RPBE run on HfZr in Cmmm finished: formation energy = 0.11 eV/atom
MACE-MPA-0+D3(BJ) (machine-learned potential) run on RbLiNb2O6 in R3 (remark: without LO-TO splitting) finished: highest zone-center phonon = 758 cm-1
DFT-r2SCAN run on zinc-blende germanium carbide in F4̄3m finished: bulk modulus = 190 GPa
MACE-MPA-0 (machine-learned potential) run on Al₆C₃O₂ in R3̄m finished: elastic constant C44 = 51.68 GPa
DFT-PBEsol run on α-quartz SiO2 in P3121 finished: volume = 12.9 Å³/atom [experiment: volume = 12.62 Å³/atom (diffraction)]
DFT-PBEsol run on B₄As₃Sb in Cm, -1% (001) biaxial strain (remark: doubtful) finished: static dielectric constant = 10.6
DFT-PBEsol run on La₂ScAlO₆ in P4/mmm finished: theoretical band gap = 2.68 eV
DFT (LDA) run on orthorhombic calcium titanium oxide, +2% (001) biaxial strain finished: theoretical band gap = 2.15 eV [experiment: unstrained CaTiO3 (Pnma): band gap = 3.6 eV (approximate)]
DFT-PBEsol run on Ga2NP in P-6m2 (remark: doubtful) finished: density of states within about 0.2 eV of the Fermi level = 0.080 states/eV per atom
HSE06@PBE run on MoSeTe, 2D sheet finished: ionization potential = 5.08 eV
DFT-PBE run on tetragonal germanium oxide finished: formation energy = -1.61 eV/atom [experiment: formation enthalpy = -580 kJ/mol (tetragonal, 298 K)]
DFT (LDA) run on MgSiO₃ (magnesium metasilicate) in C2/m, +1% (001) biaxial strain finished: theoretical band gap = 4.12 eV [experiment: unstrained MgSiO3 (enstatite, Pbca): band gap = 8.8 eV (300 K, normal-incidence specular reflectance)]
SevenNet-0 (machine-learned potential) run on Sc₂InN₃ in I4/mmm finished: volume = 12.0 Å³/atom
PET-OMAD-S (machine-learned potential) run on TiW₂ in I4/mmm finished: shear modulus (Hill average) = 65.29 GPa, Young's modulus (Hill average) = 177.3 GPa, elastic constant C11 = 305.6 GPa, elastic constant C12 = 168.1 GPa, elastic constant C13 = 160.9 GPa, elastic constant C33 = 277.6 GPa
PET-MAD-S 1.6 (machine-learned potential) run on cubic Ag2O in Pn-3m, -0.75% uniaxial strain along [110] finished: lowest optical phonon at the zone centre (negative if imaginary) = 40.59 cm⁻¹
DFT-PBE run on MnFePtNi in Pmm2, -1.5% (001) biaxial strain finished: magnetic moment = 0.00 μB/atom